DFT results

CaY3 (Pm-3m) by r²SCAN → maximum magnetic moment on an individual atom 0.47 μB, saturation magnetization 0.00 T, magnitude of the spin polarisation of the Fermi-level density of states 0.0 %, magnetic energy difference ΔE = E_other − EFM (lowest-energy other order) -4 meV per magnetic atom
TcBe3 (P6_3/mmc, No. 194) by r²SCAN → maximum magnetic moment on an individual atom 0.30 μB, saturation magnetization 0.12 T, magnitude of the spin polarisation of the Fermi-level density of states 12 %, magnetic energy difference ΔE = E_other − EFM (lowest-energy other order) 6 meV per magnetic atom
TiVN2 (P6_3/mmc, No. 194) by r²SCAN → maximum magnetic moment on an individual atom 0.84 μB, saturation magnetization 0.00 T, magnitude of the spin polarisation of the Fermi-level density of states 0.0 %, magnetic energy difference ΔE = E_other − EFM (lowest-energy other order) -31.5 meV per magnetic atom
YPaH6 (Pm-3) by r²SCAN → maximum magnetic moment on an individual atom 0.77 μB, saturation magnetization 0.24 T, magnitude of the spin polarisation of the Fermi-level density of states 69 %, magnetic energy difference ΔE = E_other − EFM (lowest-energy other order) 17 meV per magnetic atom
Li2FeO3 (C2/m, No. 12) by r²SCAN → maximum magnetic moment on an individual atom 2.93 μB, saturation magnetization 0.00 T, magnetic energy difference ΔE = E_other − EFM (lowest-energy other order) -106 meV per magnetic atom
InCr3O6 (R3, No. 146) by r²SCAN+U+rVV10 → maximum magnetic moment on an individual atom 2.43 μB, saturation magnetization 0.34 T, magnetic energy difference ΔE = E_other − EFM (lowest-energy other order) -7 meV per magnetic atom
Mg2Ru2Ge (I4/mmm) by r²SCAN (remark: the magnetic order is undecided) → maximum magnetic moment on an individual atom 0.32 μB, saturation magnetization 0.10 T, magnitude of the spin polarisation of the Fermi-level density of states 66 %, magnetic energy difference ΔE = E_other − EFM (lowest-energy other order) 2 meV per magnetic atom
UCo3B2 (P6/mmm, No. 191) by r²SCAN → maximum magnetic moment on an individual atom 1.69 μB, saturation magnetization 0.30 T, magnitude of the spin polarisation of the Fermi-level density of states 17 %, magnetic energy difference ΔE = E_other − EFM (lowest-energy other order) 32 meV per magnetic atom
EuAl2O(BO3)2 (R32, No. 155) by r²SCAN (remark: the magnetic order is undecided) → maximum magnetic moment on an individual atom 6.79 μB, saturation magnetization 0.49 T, magnetic energy difference ΔE = E_other − EFM (lowest-energy other order) 0.0 meV per magnetic atom
Li2MnF4 (I4/mmm, No. 139) by r²SCAN+U → maximum magnetic moment on an individual atom 4.19 μB, saturation magnetization 0.00 T, magnetic energy difference ΔE = E_other − EFM (lowest-energy other order) -26.4 meV per magnetic atom
PaTc2Si2 (I4/mmm, No. 139) by r²SCAN (remark: the magnetic order is undecided) → maximum magnetic moment on an individual atom 0.25 μB, saturation magnetization 0.06 T, magnitude of the spin polarisation of the Fermi-level density of states 12 %, magnetic energy difference ΔE = E_other − EFM (lowest-energy other order) 1 meV per magnetic atom
Li4NpO5 (I4/m, No. 87) by r²SCAN → maximum magnetic moment on an individual atom 0.97 μB, saturation magnetization 0.00 T, magnetic energy difference ΔE = E_other − EFM (lowest-energy other order) -4 meV per magnetic atom
Th2N2I (I4/mmm, No. 139) by r²SCAN → maximum magnetic moment on an individual atom 0.09 μB, saturation magnetization 0.10 T, magnitude of the spin polarisation of the Fermi-level density of states 70 %, magnetic energy difference ΔE = E_other − EFM (lowest-energy other order) 81 meV per magnetic atom
cochromite (CoCr2O4) by r²SCAN+U → maximum magnetic moment on an individual atom 2.48 μB, saturation magnetization 0.48 T, magnetic energy difference ΔE = E_other − EFM (lowest-energy other order) -50 meV per magnetic atom; vs experimental value: saturation moment per atom 0.0257 μB (spinel)
BaCuSi2O6 (Pmmm, No. 47) by r²SCAN (remark: the magnetic order is undecided) → maximum magnetic moment on an individual atom 0.63 μB, saturation magnetization 0.11 T, magnitude of the spin polarisation of the Fermi-level density of states 51 %, magnetic energy difference ΔE = E_other − EFM (lowest-energy other order) 0.0 meV per magnetic atom
La2Cu (I4/mcm) by r²SCAN (remark: the magnetic order is undecided) → maximum magnetic moment on an individual atom 0.09 μB, saturation magnetization 0.06 T, magnitude of the spin polarisation of the Fermi-level density of states 13 %, magnetic energy difference ΔE = E_other − EFM (lowest-energy other order) 3.5 meV per magnetic atom
perovskite SrVO3 by r²SCAN → maximum magnetic moment on an individual atom 0.82 μB, saturation magnetization 0.21 T, magnitude of the spin polarisation of the Fermi-level density of states 99 %, magnetic energy difference ΔE = E_other − EFM (lowest-energy other order) 4 meV per magnetic atom
La3Si3F2 (Cmcm, No. 63) by r²SCAN+rVV10 (remark: the magnetic order is undecided) → maximum magnetic moment on an individual atom 0.22 μB, saturation magnetization 0.05 T, magnitude of the spin polarisation of the Fermi-level density of states 4 %, magnetic energy difference ΔE = E_other − EFM (lowest-energy other order) 0.0 meV per magnetic atom
perovskite NaVF3 by r²SCAN+U → maximum magnetic moment on an individual atom 2.27 μB, saturation magnetization 0.00 T, magnetic energy difference ΔE = E_other − EFM (lowest-energy other order) -4 meV per magnetic atom
MnMoN2 (P63/mmc) by r²SCAN → maximum magnetic moment on an individual atom 3.92 μB, saturation magnetization 0.00 T, magnetic energy difference ΔE = E_other − EFM (lowest-energy other order) -166 meV per magnetic atom
Lu3MnPd8Sn4 (Pm-3m, No. 221) by r²SCAN → maximum magnetic moment on an individual atom 4.20 μB, saturation magnetization 0.17 T, magnitude of the spin polarisation of the Fermi-level density of states 2 %, magnetic energy difference ΔE = E_other − EFM (lowest-energy other order) 11 meV per magnetic atom
Cs2MnVBr6 (Fm-3m, No. 225) by r²SCAN+U+rVV10 → maximum magnetic moment on an individual atom 4.55 μB, saturation magnetization 0.31 T, magnetic energy difference ΔE = E_other − EFM (lowest-energy other order) 5 meV per magnetic atom
MgMn2F6 (R3) by r²SCAN+U → maximum magnetic moment on an individual atom 4.27 μB, saturation magnetization 0.00 T, magnetic energy difference ΔE = E_other − EFM (lowest-energy other order) -16 meV per magnetic atom
MnH3AsO6 (P63) by r²SCAN+rVV10 → maximum magnetic moment on an individual atom 2.41 μB, saturation magnetization 0.00 T, magnetic energy difference ΔE = E_other − EFM (lowest-energy other order) -1 meV per magnetic atom
Th2FeSi3 (P6/mmm, No. 191) by r²SCAN+rVV10 → maximum magnetic moment on an individual atom 1.92 μB, saturation magnetization 0.00 T, magnitude of the spin polarisation of the Fermi-level density of states 0.0 %, magnetic energy difference ΔE = E_other − EFM (lowest-energy other order) -67 meV per magnetic atom
Cs6LiO2 (Cmmm, No. 65) by r²SCAN → maximum magnetic moment on an individual atom 0.01 μB, saturation magnetization 0.01 T, magnitude of the spin polarisation of the Fermi-level density of states 12 %
Ba2Ca2As (C2/m, No. 12) by r²SCAN → maximum magnetic moment on an individual atom 0.14 μB, saturation magnetization 0.05 T, magnitude of the spin polarisation of the Fermi-level density of states 6 %
CaCr2As2 (I4/mmm) by r²SCAN → maximum magnetic moment on an individual atom 3.08 μB, saturation magnetization 0.00 T, magnitude of the spin polarisation of the Fermi-level density of states 0.0 %, magnetic energy difference ΔE = E_other − EFM (lowest-energy other order) -255 meV per magnetic atom
KCrSe2 (R-3m) by r²SCAN (remark: the magnetic order is undecided) → maximum magnetic moment on an individual atom 3.01 μB, saturation magnetization 0.37 T, magnetic energy difference ΔE = E_other − EFM (lowest-energy other order) 0.0 meV per magnetic atom; vs experimental value: saturation moment per atom 0.6825 μB (in a saturating field, 2 K, vibrating-sample magnetometry)
AgTcO3 (Pm-3m, No. 221) by r²SCAN → maximum magnetic moment on an individual atom 0.69 μB, saturation magnetization 0.00 T, magnitude of the spin polarisation of the Fermi-level density of states 0.0 %, magnetic energy difference ΔE = E_other − EFM (lowest-energy other order) -49 meV per magnetic atom
SrCoO2 (Fmmm, No. 69) by r²SCAN (remark: the magnetic order is undecided) → maximum magnetic moment on an individual atom 2.27 μB, saturation magnetization 0.00 T, magnetic energy difference ΔE = E_other − EFM (lowest-energy other order) 0.0 meV per magnetic atom
tugarinovite (MoO2) by r²SCAN (remark: the magnetic order is undecided) → maximum magnetic moment on an individual atom 0.25 μB, saturation magnetization 0.00 T, magnitude of the spin polarisation of the Fermi-level density of states 0.0 %, magnetic energy difference ΔE = E_other − EFM (lowest-energy other order) -3.1 meV per magnetic atom